Simulation summary

When SiO2 (amorphous) is measured, the electron affinity is 0.9 eV (298 K). When the (001) surface plane of rutile-type silicon dioxide (6.7 Å film) is calculated with GGA-PBEsol, the electron affinity is 4.48 eV.
When a (111) film of Ir3Nb (about 9 Å thick, with Co for the outermost Ir) is calculated with GGA-PBEsol, the electronic density of states near the Fermi level (within about 0.2 eV) is 1.130 states/eV per atom, the spin polarisation near the Fermi level is -45.69 % and the max. atomic spin moment m_s is 1.274 μ_B.
We ran LDA on Sn substituting for Ga in a sheet of GaTeCl (1 in 12) and found that its substitutional energy is 1.31 eV.
When V_Ti^× in GeTiO4 (F-43m, #216) (24-atom cell) is calculated with GGA-PBEsol, the net spin magnetisation per cell is 4 μ_B.
We ran GGA-PBE on AlHg2Pd (Pm, #6) and found that its electronic density of states near the Fermi level (within about 0.4 eV) is 0.339 states/eV per atom.
We ran r²SCAN on N_C (site 1 of 6) in SnSi5C6 (P3m1, #156) (4.17% N) and found that its calculated widest gap in the density of states around E_F is 0.983 eV and its calculated highest occupied to lowest unoccupied eigenvalue gap is 0.000 eV.
We ran r²SCAN on HfZrGe2O8 (I-4) and found that its c44 is 82.48 GPa, its ν (Hill average) is 0.310, its longitudinal wave speed c_L in a polycrystal is 7.141 km s⁻¹, its polycrystalline shear wave velocity is 3.745 km s⁻¹ and its Debye temperature from elastic wave velocities is 571.3 K.
When V_N^× (site 8 of 8) in ordered Si2.5Ge0.5N4 (Pm, #6) (28-atom cell) is calculated with GGA-PBEsol (remark: doubtful), the net spin magnetisation per cell is 0.500 μ_B and the max. atomic spin moment m_s is 0.104 μ_B.
When the (11-20) surface plane of wurtzite silver(I) bromide (4.4 Å film) is calculated with GGA-PBEsol, the surface energy is 0.12 J/m2.
We ran PW91 on IrSbS (Pmn2_1, #31) (remark: doubtful) and found that its electron band mass is 0.50 m_e.
We ran WC on the (010) surface plane of ZnHg3Cd2Te6 (Cm, #8) (20.2 Å film) and found that its ionization energy is 4.92 eV.
Experiment gives bulk BiI3 (R-3) a smallest direct gap of 1.96 eV (single crystal, spectroscopic ellipsometry). When a sheet of rhombohedral bismuth iodide (R-3, #148) (2 layers) is calculated with HSE06@PBE, the calculated lowest direct bandgap is 3.156 eV.
When Mo2Nb2Ta2C3 (C2/m, #12) is calculated with GGA-PBEsol, the volume is 13.2 Å³ per atom.
We ran r²SCAN on Ba substituting for K in KO3Cl phase II (R3m) (1 in 7) (remark: doubtful: it includes the strain energy of another functional's geometry) and found that its substitutional energy is 0.40 eV.
When Ga3PAs2 (Imm2) is calculated with GGA-PBE, the calculated VBM–CBM gap is 0.96 eV.
We ran LDA on CoSO (P3m1, #156) and found that its electronic density of states near the Fermi level (within about 0.2 eV) is 0.982 states/eV per atom and its ⟨v_F⟩ is 1.938 10⁵ m/s.
We ran GGA-PBE on ZnBe3STeSe2 (Cm, #8) and found that its average distance d_avg from Se to the 4 nearest atoms is 2.325 Å and its average distance d_avg from Te to the 4 nearest atoms is 2.438 Å.
We ran GGA-PBE on WMo3Se7Te (P1) and found that its calculated widest gap in the density of states around E_F is 0.713 eV and its calculated highest occupied to lowest unoccupied eigenvalue gap is 0.713 eV.
As measured, the (110) surface of GaAs (F-43m) has an electron affinity of 4.07 eV (single crystal, (110) face, photoelectric threshold minus gap). When the (110) surface plane of zinc blende gallium(III) arsenide (8.0 Å film) is calculated with PBEsol+D3(BJ), the electron affinity is 4.05 eV.
When the (11-20) surface plane of ordered In0.75Al0.25P (P3m1, #156) (6.1 Å film) is calculated with GGA-PBEsol, the surface energy is 0.70 J/m2.
We ran GGA-PBEsol on the (010) surface plane of Zr4CN (Cmmm, #65) (15.3 Å film) and found that its calculated VBM–CBM gap is 0.00 eV.
We ran GGA-PBEsol on Ni2CoSi6 (Immm, #71) and found that its electronic density of states near the Fermi level (within about 0.4 eV) is 0.169 states/eV per atom.
When a sheet of diarsenic trisulfide (P-1, #2) (2 layers) is calculated with PBEsol+D3(BJ), the m_h* (harmonic average over directions) is 0.966 m_e.
When B_C in a sheet of carbon (1 in 32) is calculated with GGA-PBE (remark: doubtful: the moment doesn't fit the electron count, so bands are partly filled on this k-mesh), the net spin magnetisation per cell is 0.556 μ_B and the max. atomic spin moment m_s is 0.039 μ_B.
When Mo3Cr (Fm-3m, #225) is calculated with GGA-PBE, the bulk modulus B_0 is 255 GPa.
We ran LDA on barium diselenide (C2/c, #15) and found that its enthalpy of formation is -1.40 eV atom⁻¹.
We ran r²SCAN on Cl_B (site 2 of 3) in omega-tungsten diboride (1 in 32) (remark: doubtful: it includes the strain energy of another functional's geometry) and found that its substitutional energy is 8.93 eV.
We ran GGA-PBEsol on Si_Sb (site 4 of 4) in Al3AsSb2 (P3m1, #156) (6.25% Si) (remark: doubtful) and found that its net spin magnetisation per cell is 0.292 μ_B and its max. atomic spin moment m_s is 0.013 μ_B.
We ran GGA-PBE on NiPdSi2 (Pmc2_1, #26) and found that its enthalpy of formation is -0.51 eV atom⁻¹.
When LuLi2Cl5 (I4/m, #87) is calculated with PET-MAD-S 1.6 (machine-learned potential), the volume is 23.7 Å³ per atom.
We ran PBE+D3(BJ) on TlGaGe2Te2 (R3m) and found that its volume is 29.5 Å³ per atom.
We ran GGA-PBEsol on ZnTl2GeSe4 (I-42m, #121) and found that its volume is 25.0 Å³ per atom.